Computed values

Task: estimate the PBEsol result for cubic perovskite lanthanum aluminate.
Answer: theoretical electronic band gap 3.46 eV
Experimentally, LaAlO3 (rhombohedral perovskite, R-3c) has a band gap of 5.5 eV (single crystal, 300 K, VUV optical absorption).

Task: estimate the LAK result for the half-Heusler ScAuSn(110) surface (F-43m, no. 216) (film thickness 20.7 Å) (remark: doubtful: it includes the strain energy of another functional's geometry).
Answer: surface energy 1.23 J/m2

Task: estimate the PBEsol result for neutral Te on the Hg site (TeHg) in ordered Cd0.5Hg0.5Te (R3m, no. 160) (supercell size: 28 atoms).
Answer: theoretical largest gap near E_F 0.370 eV and theoretical HOMO-LUMO gap 0.370 eV

Q: What does PBE give for In2AlSbAs2 (I-4m2, no. 119) (-3% biaxial strain in the (001) plane, indexed on the ordered cell)?
A: The unit-cell parameter a is 4.241 Å and the length of lattice vector c is 19.01 Å.

Task: estimate the RPBE result for the (110) surface of zinc-blende ZnS (F-43m) (3.8 Å film) (remark: doubtful: it includes the strain energy of another functional's geometry).
Answer: surface energy 0.30 J/m2

Task: estimate the GFN1-xTB (tight binding) result for Si4GeC2Sn (Cm).
Answer: DOS within ~0.4 eV of E_F 0.140 states/eV per atom and formation energy referenced to the P3m1 phases of Si4Ge3Sn and Si4C3Sn 209.1 meV atom⁻¹

Q: What does PBE+D3(BJ) give for a nanosheet of ordered GaSe0.5S0.5 (R3m, no. 160) (2-layer) (remark: doubtful)?
A: The ionization potential (IP) is 5.44 eV.

Q: What does PBEsol give for a neutral In-site vacancy (VIn) (site 2 of 2) in In2GaAl3N6 (Cm, no. 8) (supercell size: 36 atoms)?
A: The average outward displacement of the defect's nearest neighbors is 0.066 Å and the maximum host-atom displacement is 0.125 Å.

Task: estimate the PBEsol result for ferroelectric LiNbO3 (R3c).
Answer: highest phonon frequency at q = 0 for the cell used in the calculation 876.9 1/cm

Task: estimate the CHGNet 0.3.0 (machine-learned potential) result for hexagonal close-packed zinc.
Answer: cell volume per atom 15.4 Å³/atom
In the lab, it shows a volume of 15.21 Å³/atom (diffraction).

Task: estimate the r²SCAN result for the AgInSn(11-20) surface (P3m1, no. 156) (film thickness 5.2 Å).
Answer: avg. NN distance r_NN 2.843 Å, slab thickness between the outermost nuclei 3.760 Å and separation of the closest pair of atoms 2.832 Å

Task: estimate the PBEsol result for Ga5N2Sb2As (C2, no. 5).
Answer: ΔH_f -0.12 eV atom⁻¹